{"compound": "ScSeCl", "space_group": "Pmmn", "method": "MACE-MPA-0+D3(BJ) (machine-learned potential)", "B_0 [GPa]": 37}
{"compound": "Cu2MnSnS4", "space_group": "Aem2", "system": "on the lattice of Cu2HgSnS4", "lab value": "unstrained Cu2MnSnS4 (I-42m): saturation moment per atom = 0.5875 μB (in a saturating field, 1.4 K, vibrating-sample magnetometry)", "method": "r²SCAN", "magnetic moment [μB per atom]": 0.6}
{"compound": "C18H10Cl2N2O4", "space_group": "P2_1/c", "system": "at 4.5 GPa", "method": "r2SCAN+D3(BJ)", "lattice parameter along the a axis [Å]": 11.86, "b [Å]": 3.360, "lattice constant c [Å]": 17.07, "density [g/cc]": 2.099, "⟨d_NN⟩ [Å]": 1.200, "smallest first-neighbour distance of carbon [Å]": 1.074}
{"compound": "Ta2MoSi2", "space_group": "P4/mbm", "method": "GGA-PBEsol", "mean atomic volume [Å^3/atom]": 15}
{"compound": "akimotoite (MgSiO3)", "space_group": "R-3", "system": "-1.5% uniaxial strain along [1-100]", "method": "AK13", "remark": "doubtful", "orientationally averaged effective hole mass (harmonic average) [mₑ]": 2.788}
{"compound": "Sn3CuAg2", "space_group": "R-3c", "method": "MS2", "remark": "doubtful: it includes the strain energy of another functional's geometry", "ΔE_f [eV atom⁻¹]": 0.0}
{"compound": "paraelectric LiNbO3", "space_group": "R-3c", "method": "r2SCAN+SOC", "remark": "doubtful", "average electron effective mass [mₑ]": 0.62}
{"compound": "Bi2Te3", "space_group": "P-3m1", "system": "+2% biaxial strain in the (0001) plane", "lab value": "unstrained Bi2Te3 (R-3m): hole mass = 0.2 m_e (300 K)", "method": "DFT-LDA", "orientationally averaged effective hole mass (harmonic average) [mₑ]": 0.348}
{"compound": "CuAuSn6", "space_group": "R-3", "method": "SevenNet-0 (machine-learned potential)", "Hill shear modulus [GPa]": 10.29, "Young's modulus (Voigt–Reuss–Hill average) [GPa]": 29.11, "c11 [GPa]": 72.97, "c12 [GPa]": 55.59, "c13 [GPa]": 47.67, "c33 [GPa]": 65.06}
{"compound": "MgLaNi2Ga2", "space_group": "P-3m1", "method": "HSE", "remark": "doubtful: it includes the strain energy of another functional's geometry", "ΔE_f [eV atom⁻¹]": -0.5}
{"compound": "C5H4N2O2", "space_group": "P2_1/m", "system": "at 3 GPa", "method": "r2SCAN+D3(BJ)", "remark": "without LO-TO splitting", "highest Γ-point phonon frequency [1/cm]": 3317}
{"compound": "C28H30O2S2", "space_group": "P-1", "system": "at 3 GPa", "method": "r2SCAN+D3(BJ)", "lowest optical phonon frequency at Γ (imaginary shown as negative) [1/cm]": 48.99}
{"compound": "H2Mn2O3", "space_group": "P-3m1", "method": "sX-LDA", "remark": "not the ground state; doubtful", "orientationally averaged effective hole mass (harmonic average) [mₑ]": 1.294}
{"compound": "TiMoS2Te2", "space_group": "P-6m2", "system": "on the lattice of HfMoS2Te2", "method": "DFT-LDA", "magnetic moment [μB per atom]": 0.0}
{"compound": "B2 IrAl", "space_group": "Pm-3m", "method": "AM05+SOC", "remark": "without LO-TO splitting", "highest Γ-point phonon frequency [1/cm]": 300}
{"compound": "Fe3Al", "space_group": "Fm-3m", "system": "-0.75% uniaxial strain along [110]", "method": "r²SCAN", "remark": "doubtful: the cells may differ in a second way, such as a distortion that only some of them made, so their differences needn't come from the stated change", "axial stress under uniaxial loading (tensile positive) [GPa]": 4.181}